Simulation summary

According to HSE12s, Ga7InAs8 in R3m has a calculated energy band gap of 1.00 eV. According to CAM-B3LYP+SOC, CdCuAgSiTe4 in I-4 has a V/N of 30.3 A^3/atom. According to DFT-r2SCAN, WRu2 in P-1 has a lowest zone-center optical phonon frequency (negative if imaginary) of 41.06 cm-1. According to DFT-HSE06, Ag2Si in P4/nmm has an E_f of 0.34 eV per atom. At the DFT-PBEsol level, Ir3Au in R-3m (-1% biaxial strain in the (0001) plane) shows a density of states within about 0.2 eV of the Fermi energy of 0.896 states/eV per atom, an average electron speed at the Fermi level of 5.329 10⁵ m/s, an E_strain of 6.230 meV atom⁻¹ and a mean in-plane normal stress in the tension-positive convention of -6.979 GPa. According to r2SCAN+SOC, Y3N2 in R-3m has a density of states within about 0.2 eV of the Fermi energy of 0.581 states/eV per atom. According to PBEsol+D3(BJ), Al3As2Sb in I-4m2 has a calculated Eg (direct) of 1.105 eV. According to r2SCAN+SOC, FePtNi2 in P4/mmm has a calculated energy band gap of 0.00 eV. According to DFT-r2SCAN, Co3N in P-6m2 has a density of states within about 0.2 eV of the Fermi energy of 0.601 states/eV per atom, an average electron speed at the Fermi level of 2.656 10⁵ m/s, a spin polarization near the Fermi level of -66.47 % and a max. atomic spin moment ms of 2.078 Bohr magnetons. At the DFT-r2SCAN level, CsK3H4O4 in P1 shows a mean high-frequency relative permittivity of 2.475 and a long-wavelength index of refraction (isotropic average) of 1.573. At the PET-OMAD-S (machine-learned potential) level, BaPdZn2 in R-3m shows a V/N of 23.4 A^3/atom. At the PET-OMAD-S (machine-learned potential) level, Mg3BaC4N8 in R-3m shows an E_f of -0.64 eV per atom. At the DFT-r2SCAN level, InPd in P6/mmm shows a bulk resistivity at room temperature of 11.3 μΩ cm. At the DFT-r2SCAN level, SnCaBa2Se3S in Pm shows a V/N of 31.0 A^3/atom. At the DFT-HSE06 level, HgCa2NAs in P4/mmm shows a density of states within about 0.2 eV of the Fermi energy of 0.108 states/eV per atom, a G_VRH of 43.85 GPa, an E_VRH of 108.9 GPa, an elastic stiffness coefficient c11 of 129.3 GPa, an elastic stiffness coefficient c12 of 27.83 GPa and an elastic stiffness coefficient c13 of 45.75 GPa. At the MS2 level, MgAgSr2 in P4/mmm (in the Sr2AgZn lattice) shows a calculated energy band gap of 0.00 eV. According to MS1, Al4PAs2Sb in Pmm2 has an E_f of -0.53 eV per atom. According to DFT-r2SCAN, W5GeSi4 in P4/mmm (remark: doubtful) has a density of states within about 0.2 eV of the Fermi energy of 0.869 states/eV per atom. At the rVV10 level, NOCl in P2_1/c (pressure: 4 GPa) (remark: without LO-TO splitting) shows a maximum zone-center phonon frequency (no LO-TO splitting) of 1897 cm-1. According to DFT-HSE06, Co2LuGe2 in I4/mmm (-3% [001] uniaxial strain) has a lowest zone-center optical phonon frequency (negative if imaginary) of 116.1 cm-1. At the DFT-PBEsol level, A15 Fe (-1.2% (001) biaxial strain) shows a lowest zone-center optical phonon frequency (negative if imaginary) of 162.7 cm-1. At the DFT-PBEsol level, NiLaGe in P4/nmm shows a lowest zone-center optical phonon frequency (negative if imaginary) of 35.16 cm-1. According to DFT-PBEsol, zinc-blende InP in F-43m (+2% biaxial strain in the (110) plane) (remark: without LO-TO splitting) has a maximum zone-center phonon frequency (no LO-TO splitting) of 288 cm-1. Measurements on unstrained InP (zinc blende, F-43m) find a highest zone-centre phonon of 302 cm⁻¹ (confocal micro-Raman). According to PET-MAD-S 1.6 (machine-learned potential), pyrite PtN2 (+2.4% (001) biaxial strain) has an E_strain of 23.25 meV atom⁻¹ and a mean in-plane normal stress in the tension-positive convention of 15.79 GPa. According to DFT-r2SCAN, GaMo2C in P-6m2 has a 300 K lattice-scattering resistivity in the basal plane of 24.11 μΩ cm, an e-ph resistivity at 300 K (I ∥ c) of 62.05 μΩ cm, a λe-ph of 0.614 and an average distance an electron travels between collisions at 300 K of 4.280 nm. At the DFT-PBEsol level, SrInClBr2 in P21/m shows a static dielectric constant of 12.0. According to DFT-r2SCAN, Ag4Cd in Immm (remark: without LO-TO splitting) has a maximum zone-center phonon frequency (no LO-TO splitting) of 146 cm-1. At the DFT-PBEsol level, InAlCdS4 in I-4 shows a V/N of 23.5 A^3/atom. According to optB88-vdW, AgCuCo2O4 in P-6m2 has a hole effective mass (harmonic mean over directions) of 4.667 mₑ. According to DFT-HSE06, Pb2Sn3Si3 in Amm2 (pressure: 1 GPa) has a calculated energy band gap of 0.00 eV. According to HSEsol, 1T-PtTe2 (shear strain of +0.75% between the [1-100] and [11-20] directions) has a calculated energy band gap of 0.00 eV. In the lab, PtTe2 (layered 1T, P-3m1) shows a band gap of 0.5 eV (monolayer, scanning tunneling spectroscopy). At the DFT-HSE06 level, GaMn2Ta in P4/mmm (remark: doubtful) shows a V/N of 16.0 A^3/atom.